When wurtzite boron monophosphide is calculated with DFT-r2SCAN, the calculated smallest direct gap is 2.941 eV. As measured, BP (F-43m) has a smallest direct gap of 4.25 eV (film, photo- and electroreflectance).
We ran DFT-r2SCAN on a freestanding sheet of plumbous oxide (PbO) (uniaxial ΔL/L0 = +6% along the in-plane direction orthogonal to a shortest lattice vector) and found that its electron affinity is 1.8 eV.
We ran optB88-vdW on orthorhombic LaBCO (remark: doubtful: it includes the strain energy of another functional's geometry) and found that its energy of formation is -2.1 eV per atom.
When tetragonal LiMn2Ge3 [I4_1/amd] is calculated with DFT-PBE, the lattice constant a is 3.626 Å and the lattice constant c is 25.73 Å.
When a freestanding sheet of TiPtSTe3 (under an in-plane biaxial strain of +0.75%) is calculated with DFT-PBEsol (remark: doubtful), the density of states within about 0.2 eV of the Fermi level is 0.235 states/eV per atom.
When TiSi2C2Sn [Imm2] is calculated with DFT-PBEsol, the density of states within about 0.2 eV of the Fermi level is 0.499 states/eV per atom, the spin polarisation near the Fermi level is -6.35 % and the largest spin moment on one atom is 0.641 μB.
When ZrSiC2 [P3m1] is calculated with MACE-MPA-0 (machine-learned potential), the energy of formation is 0.1 eV per atom.
We ran DFT-r2SCAN on elpasolite cesium lithium lanthanum chloride (strained +1.5% in shear between [001] and [110]) and found that its energy relative to the unstrained cell is 0.246 meV/atom and its shear stress is 0.170 GPa.